According to DFT-PBE, Pt in Fm-3m has a ρ of 20.81 g/cm^3, a mean NN distance of 2.803 Å, an a-axis lattice constant of 3.964 Å and a ⟨d⟩ from the Pt site to its 12 NNs of 2.803 Å. Experiment gives it a density of 21.45 g/cm³ (pure) and a = 3.92 Å (cubic). According to DFT (r2SCAN), the hafnium tungsten nitride HfWN2 in P-6 (+0.75% biaxial strain in the (0001) plane) has a density of states within about 0.4 eV of the Fermi energy of 0.148 states/eV per atom, a strain energy Es of 2.430 meV/atom and an average in-plane stress (tensile positive) of 4.845 GPa. At the hybrid DFT (HSE06) level, the tin bismuth bromide SnBiBr in P3m1 shows a theoretical bandgap energy of 0.00 eV. According to PET-OMat-S (machine-learned potential), ordered Ga0.5Al0.5P0.75As0.25 in Amm2 has a formation energy per atom of -0.49 eV/atom. According to PET-OMat-S (machine-learned potential), Mg3Sb2 (trimagnesium diantimonide) in P-3m1 (-1% biaxial strain in the (11-20) plane) has a cell volume per atom of 26.3 A^3/atom. Experimentally, unstrained Mg3Sb2 (P-3m1) has a volume of 26.18 Å³/atom (diffraction). At the PET-OMAD-S (machine-learned potential) level, AgAsO2 in P4mm (at 1.5 GPa) shows a cell volume per atom of 12.5 A^3/atom. At the DFT-PBE level, Mn2AuIn in P4/mmm shows a ρ of 10.13 g/cm^3, a mean NN distance of 2.779 Å, an a-axis lattice constant of 3.413 Å, a unit-cell parameter c of 5.934 Å and a ⟨d⟩ from the In site to its 10 NNs of 2.912 Å. At the AM05 level, Sn2GeS3 in P-3m1 shows a lowest optical phonon frequency at Γ (imaginary shown as negative) of 22.70 cm^-1. At the PET-OMAD-S (machine-learned potential) level, ordered Cd0.5Zn0.5S in P-4m2 (on the lattice of CdZnSe2) shows an elastic modulus C44 of 31.63 GPa, a Poisson's ratio from the Hill-averaged bulk and shear moduli of 0.206, a longitudinal sound speed in the polycrystalline material of 4.122 km s⁻¹, a transverse sound velocity vt of the polycrystalline aggregate of 2.507 km s⁻¹ and a Debye characteristic temperature from elastic data of 281.6 K. According to DFT (LDA), the Ti-Ir-Al compound TiIr4Al in F-43m (remark: doubtful: it includes the strain energy of another functional's geometry) has a formation energy per atom of -0.14 eV/atom. According to DFT-PBE, the titanium tungsten silicide TiWSi4 in Amm2 (-1.2% biaxial strain in the (001) plane) has a theoretical bandgap energy of 0.00 eV. At the DFT-PBE level, SrPSe3 in P21/c (-1.5% biaxial strain in the (001) plane) shows a longest center-to-vertex distance in the Sr coordination polyhedron of 3.415 Å and a strain perpendicular to the (001) plane of 1.546 %. At the MACE-MPA-0 (machine-learned potential) level, InSbPAs in Pmm2 shows a cell volume per atom of 23.3 A^3/atom. At the PET-OMat-S (machine-learned potential) level, RuIrSi4 in R-3m shows a lowest optical phonon frequency at Γ (imaginary shown as negative) of 73.14 cm^-1. At the PBE+D3(BJ) level, ordered In0.75Ga0.25Se0.75S0.25 in P3m1 (-2.4% biaxial strain in the (0001) plane) shows an a-axis lattice constant of 3.825 Å, a unit-cell parameter c of 16.63 Å, a ρ of 5.385 g/cm^3, a mean NN distance of 2.561 Å, a shortest In–neighbor distance in the first coordination shell of 2.523 Å and a longest center-to-vertex distance in the In coordination polyhedron of 2.783 Å. According to DFT-PBE, the lithium vanadium selenide Li2VSe2 in Fmm2 has a density of states within about 0.4 eV of the Fermi energy of 0.509 states/eV per atom, a spin polarization around the Fermi energy of 79.42 % and a maximum local spin moment of 2.415 Bohr magnetons. According to DFT-PBE, ordered Mo0.5W0.5Se3 in P4mm (remark: doubtful) has a unit-cell parameter c of 6.729 Å. According to SevenNet-0 (machine-learned potential), RbC8 (rubidium graphite) in Fddd (at 16 GPa) has a cell volume per atom of 11.1 A^3/atom. According to DFT (r2SCAN), ordered GaAs0.25Sb0.75 in Amm2 (on the lattice of In4AsSb3) has a theoretical bandgap energy of 0.00 eV. When unstrained GaAs0.25Sb0.75 (alloy, F-43m) is measured, the band gap is 0.68 eV (polycrystal, 300 K, optical). According to DFT (LDA), ordered BaZr0.5Ti0.5O3 in Fm-3m (at 10 GPa) has an effective mass of electrons of 0.56 m_e. At the WC level, Ni2Ge in P63/mmc (-2% biaxial strain in the (0001) plane) shows a density of states within about 0.2 eV of the Fermi energy of 0.598 states/eV per atom, a strain energy Es of 15.31 meV/atom and an average in-plane stress (tensile positive) of -11.16 GPa. According to MACE-MPA-0 (machine-learned potential), HgBa2B2O6 in R-3m has a cell volume per atom of 14.7 A^3/atom. At the DFT-PBE level, NbZrCN in P4/mmm shows a cell volume per atom of 11.7 A^3/atom. According to DFT (LDA), ordered PbS0.2Se0.2Te0.6 in I4mm (+0.8% uniaxial strain along [001]) has a strain energy Es of 0.561 meV/atom and a tension-positive uniaxial stress of 0.690 GPa.